First-principles data

InB3P4 [Cm] / r2SCAN / ρ 3.017 g/cm^3 / average nearest-neighbour interatomic distance 1.947 Å / cell length a 7.776 Å / cell parameter along the b axis 3.274 Å / cell parameter along the c axis 12.08 Å / angle β between the conventional lattice vectors a and c 103.9 degrees
BaLuAgS3 [Cmcm] / PBEsol / conduction-band effective mass 0.64 m_0
MgZrPd2 [P6_3/mmc] / HSE06 / average volume per atom 17.8 Å3/atom
Se3Te2 [Cc], (001) in-plane biaxial strain of +1.2% / MGGAC / computed Eg 1.44 eV [measured: Te0.4Se0.6 (alloy, P3121): band gap 1.25 eV (film, transmittance and reflectance)]
Ag2HgSnS3Se [P1] / WC (remark: doubtful: it includes the strain energy of another functional's geometry) / total-energy difference E − E(ordered Cm) -2.920 meV/atom
InCr4NiSe8 [F-43m] / optB88-vdW (remark: doubtful: it includes the strain energy of another functional's geometry) / formation enthalpy -0.46 eV/atom
Ga5N3Se3 [Pmm2] / PET-MAD-S 1.6 (machine-learned potential) / frequency of the lowest Γ-point optical mode (negative values denote imaginary frequencies) 65.54 cm^-1
HfIrSi [P-62m] / MACE-MPA-0 (machine-learned potential) / average volume per atom 15.8 Å3/atom
Y3Se2S2 [C2/m] / r2SCAN / ρ 4.330 g/cm^3 / average nearest-neighbour interatomic distance 2.755 Å / cell length a 14.86 Å / cell parameter along the b axis 4.037 Å / cell parameter along the c axis 6.997 Å / angle β between the conventional lattice vectors a and c 116.7 degrees
Ni3AuSn2Sb [Cm], (001) in-plane biaxial strain of +2% / r2SCAN / DOS near EF (about ±0.2 eV) 0.456 states/eV per atom / E_strain 7.016 meV/atom / mean in-plane normal stress in the tension-positive convention 3.170 GPa
Co2Pd2GaSb [P-6m2] / r2SCAN / DOS near EF (about ±0.2 eV) 0.732 states/eV per atom
YCu2Sn2 [P4/nmm], +2% biaxial strain in the (001) plane / r2SCAN / lattice strain perpendicular to the (001) planes -2.094 %